Simulation summary

MnFeNi6 (space group P4/mmm), -2.25% biaxial strain in the (110) plane, other dimensions held
functional: PET-OMat-S (machine-learned potential)
strain energy Es: 15.06 meV atom⁻¹
average of the two in-plane principal stresses (tension taken as positive): -10.19 GPa

Cu3Co3Fe2 (space group P4mm), +1.2% biaxial strain parallel to (001)
functional: DFT (PBE)
calculated Eg: 0.00 eV

Ga2AlInN3P (space group Pm), (001) biaxial strain, ε∥ = -3%, ε⊥ = 0
functional: HSEsol
calculated Eg: 0.61 eV

fcc Co, ferromagnetic (001) planes stacked antiferromagnetically
functional: WC
density of states within about 0.4 eV of the Fermi energy: 2.105 states/eV per atom
highest spin moment of any atom: 0.001 Bohr magnetons
experiment: Co (cubic close-packed (fcc), nanocrystalline, Fm-3m): ordered moment 1.8 μB (film, 21.6 nm, for Co, 300 K, SQUID magnetometry)